First-principles data

crystal, space group, system, functional, remark, result, experiment
Li2PtGa, #216, -, PBEsol, -, lattice parameter along the a axis 5.989 Å, a = 6.069 Å (diffraction)
"a free-standing (110) film of 4 cation layers cut from cubic (fluorite, Fm-3m) CeO2", -, bare, HSE06 on r2SCAN+rVV10 geometries, this method missed its lab check; the k-mesh can miss a band edge, ionisation potential from the bulk valence band maximum averaged over the two faces 6.15 eV, -
non-crystalline In–Ga–Zn oxide with [In]:[Ga]:[Zn] = 5:1:6, -, "O atom (bonded to 1 In and 3 Zn at 1.93 to 2.24 Å), no defects, quench #3", r2SCAN with semicore states, such values missed their lab check; a learned potential made the glass, ¹⁷O C_Q -2.02 MHz, -
"fcc-Rh(110) with post-deposition-annealed O, 8.2 atoms/nm² placed at random", -, "average of 2 samples, 123 Å² surface supercell", PBEsol + Boltzmann transport, the same calculation in r2SCAN missed its lab check, "diffusivity of surface scattering, 1 - p (0 if perfectly specular) 0.882; (ρ_film − ρ0)·t/2 for a thick film with two identical surfaces, averaged over current directions 5.29 μΩ cm nm; thickness-normalised excess resistivity Δρ·d for one surface of a thick film, current in the [1-10] direction 3.84 μΩ cm nm; thickness-normalised excess resistivity Δρ·d for one surface of a thick film, current in the [001] direction 6.74 μΩ cm nm", -
am-SiO2 with a surface concentration of 4.1 Si-CH3 moieties per nm², -, "C atom (in a molecule with no bond to the surface; bonded to 3 C and Hf; one of 2 alike) of intact adsorbed Hf(MeCp)2Me(OMe), at a coverage of 0.69/nm²", r2SCAN ΔSCF on r2SCAN+rVV10 geometries, "not checked against measurements; one small patch, and a learned potential made the glass", core-level C 1s binding-energy shift (relative to C bonded to 3 C and Hf in gaseous Hf(MeCp)2Me(OMe)) -0.90 eV; initial-state part of the C 1s shift (relative to C bonded to 3 C and Hf in gaseous Hf(MeCp)2Me(OMe)) -0.36 eV; final-state (screening) part of the C 1s shift (relative to C bonded to 3 C and Hf in gaseous Hf(MeCp)2Me(OMe)) -0.54 eV, -
pristine Ru(0001), -, "MoO2Cl2 adsorbed on a full inhibitor layer of 3-hexyne (bound by hexyne → C6H9* + ½ H2; 3.2 per nm²), less one molecule per cell,, 1.57 nm² supercell", transition-state theory on optB88-vdW//r2SCAN+rVV10, not checked against measurements; with estimated vibrations, log10 of the rate coefficient for molecular desorption in s⁻¹ at 250 °C 11.7; log10 of the rate coefficient for molecular desorption in s⁻¹ at 400 °C 12.8, -
"RhAl(110)/SiO2(0001) coincidence interface (α-quartz, O-terminated), Al on Rh site", -, "1 antisite/1.25 nm², 10:6 surface-cell match, twist angle 0°, strain in SiO2 of 0.9% and -1.1%", r2SCAN, "not checked against measurements; an idealized interface, with no sites tried inside the SiO2; the partner has distorted; the conductor would break within itself first; the fracture surfaces are metastable; the bare oxygen-rich face may have a lower form", "E_seg^FS, antisite from bulk RhAl to the RhAl fracture surface (negative = binding) -4.81 eV", -
Ir, #225, substitutional Hf, RPBE + defect scattering theory, spin-orbit coupling would change it, residual resistivity per atomic percent in the dilute limit 3.04 μΩ cm per at.%, -
"Mo(NH3)(CO)_ads → Mo(CO)_ads + NH3_ads on Mo2N(001) (β phase, Mo/N surface termination)", -, -, r2SCAN+rVV10//rev-vdW-DF2, the same calculation in rev-vdW-DF2 missed its lab check, "intrinsic activation energy of the surface step, from the adsorbed reactant 1.17 eV", -
amorphous-phase Hf2Si2O5N2, -, "reaction Hf-N + HF → Hf-F + H-N of one molecule with one Hf-N bond, at a 2.22 Å scissile bond chosen as representative, where the attacked hafnium has 3 O and 4 N ligands and the leaving nitrogen binds 4 Hf, its other bonds at 94°, 112° and 113° to this one", PBE0-D3(BJ) on r2SCAN+rVV10 geometries, a learned potential made the glass; the molecule splits at another bond first; the attacked bond doesn't fully break, "calculated band gap Eg of the simulation cell (Γ point, product) 4.63 eV", -
HfO2 (Pca2₁) doped with Ce at 12.5% of the cation sublattice, -, "zero stress, single Hf28Ce4O64 SQS, homogeneous polarization switching via Pbcm, O ions crossing the cation planes", r2SCAN+rVV10, this method missed its lab check; real films switch at far lower fields, "intrinsic coercive field for forward switching, from the steepest slope of the energy path 16.0 MV/cm; backward intrinsic coercive field (maximum-slope estimate from the switching path) 15.9 MV/cm", -
non-crystalline In–Ga–Zn oxide with [In]:[Ga]:[Zn] = 2:1:1, -, "O atom (bonded to 1 In, 1 Ga and 2 Zn; 3.46 Å from the defect) at interstitial H (charge +1; as a hydroxyl; nearest metals Zn at 2.5 Å, Ga at 2.5 Å, In at 2.6 Å, Ga at 2.7 Å and In at 2.8 Å)", HSE06 on r2SCAN geometries, such values missed their lab check; a learned potential made the glass, ¹⁷O C_Q 3.21 MHz, -